Task: estimate the SCAN result for Rb2 Se1 in Fdd2.
Answer: calculated band-gap energy 2.17 eV

Experiment gives unstrained ZnS (zincblende, F-43m) a band gap of 3.54 eV (300 K, direct).
Task: estimate the HSE06 result for 10H-ZnS in P6₃mc (-1.5% biaxial strain in the (11-20) plane).
Answer: calculated band-gap energy 3.43 eV

Task: estimate the WC result for ordered Sc₀.₅Al₀.₅N in P3m1 (+2% biaxial strain in the (11-20) plane).
Answer: calculated band-gap energy 2.99 eV

Task: estimate the PBEsol+DMFT result for Al4 Fe5 Si1 in P4/mmm (+3% biaxial strain in the (110) plane).
Answer: calculated band-gap energy 0.00 eV

Q: What does DD-RSH-CAM+SOC give for orthorhombic LaYO3 in Pnma?
A: The calculated band-gap energy is 7.68 eV.

Task: estimate the r2SCAN+D3(BJ) result for Ce1 H1 I1 O1 in R3̄m.
Answer: calculated band-gap energy 0.74 eV

Task: estimate the TASK result for Cd2 Mg1 S1 Te2 in Imm2.
Answer: calculated band-gap energy 2.26 eV

Task: estimate the PBE0 result for SnHf2SiO8 in P2/m (on the lattice of SnGe2SiO8).
Answer: calculated band-gap energy 5.61 eV

Task: estimate the HSE06 result for Ir2 Sc1 Ta1 in Pm.
Answer: calculated band-gap energy 0.00 eV

Task: estimate the r2SCAN+D3(BJ)-ATM result for K2TiRuF6 in Fm-3m (remark: doubtful: the gap is so narrow that the bands may be crossed or inverted).
Answer: calculated band-gap energy 0.07 eV

When As2 Ni2 Sr1 (I4/mmm) is measured, the band gap is 0 eV (a metal, no gap).
Task: estimate the HSE12s result for As2 Ni2 Sr1 in I4/mmm.
Answer: calculated band-gap energy 0.00 eV

Task: estimate the HSE06 result for As2 Bi1 Y3 in P3̄m1 (-1.6% biaxial strain in the (0001) plane).
Answer: calculated band-gap energy 0.00 eV

Task: estimate the mTASK result for Mg5AsP7 in Cm.
Answer: calculated band-gap energy 1.59 eV

Q: What does HISS give for Al7 N2 P5 in R3m?
A: The calculated band-gap energy is 1.50 eV.

Task: estimate the PBEsol result for Pt2 Rh1 Zn3 in P4/mmm.
Answer: calculated band-gap energy 0.00 eV

Q: What does mBEEF give for MgZnS2 in Pna21?
A: The calculated band-gap energy is 3.86 eV.

In experiments on unstrained RuSi (P213), the band gap is 0.31 eV (activated resistivity).
Task: estimate the WC result for B20 RuSi (+3% uniaxial strain along [001]) (remark: doubtful: the gap is so narrow that the bands may be crossed or inverted).
Answer: calculated band-gap energy 0.07 eV

Q: What does LDA give for As1 C1 Sc2 in P6₃/mmc?
A: The calculated band-gap energy is 0.00 eV.

Task: estimate the DD-PBE0 result for Bi3 S6 Sc1 in R3̄.
Answer: calculated band-gap energy 2.38 eV

Q: What does r2SCAN give for Au1 Ta1 in Cmme (at 10 GPa)?
A: The calculated band-gap energy is 0.00 eV.

Q: What does HSE06 give for Mo3S5Te in P31m?
A: The calculated band-gap energy is 1.14 eV.

Q: What does r2SCAN+D3(BJ) give for Ag1 Ga1 P2 S6 in C2?
A: The calculated band-gap energy is 1.33 eV.

Task: estimate the mTASK result for CsRb2K2H5 in C2/m.
Answer: calculated band-gap energy 7.03 eV

Q: What does LDA give for F6 Si1 Sr1 in R3̄?
A: The calculated band-gap energy is 6.81 eV.

Q: What does evGW0@r2SCAN give for O6 Sc2 Sn1 Zn1 in R3 (-2% uniaxial strain along [0001])?
A: The calculated band-gap energy is 5.37 eV.

Task: estimate the GW (G₀W₀@PBE) result for InB2AlN4 in I-4.
Answer: calculated band-gap energy 4.08 eV

Measurements on unstrained Bi2O3 (P21/c) find a band gap of 2.8 eV (approximate).
Task: estimate the GW (G₀W₀@PBEsol) result for monoclinic Bi₂O₃ (+0.8% biaxial strain in the (001) plane).
Answer: calculated band-gap energy 3.09 eV

Task: estimate the r2SCAN result for Cd1 Pd5 in Cmmm.
Answer: calculated band-gap energy 0.00 eV

Q: What does HSE06 give for Ti3TaNb2Mn3Ru3 in Cmm2?
A: The calculated band-gap energy is 0.00 eV.

Q: What does HSE06 give for MgHfN2 in Pnma?
A: The calculated band-gap energy is 2.67 eV.

Task: estimate the HSE06 result for Co4 Rh1 in I4/m.
Answer: calculated band-gap energy 0.00 eV

Task: estimate the rSCAN result for Al3 Nb1 Rh1 Ru3 in Amm2.
Answer: calculated band-gap energy 0.00 eV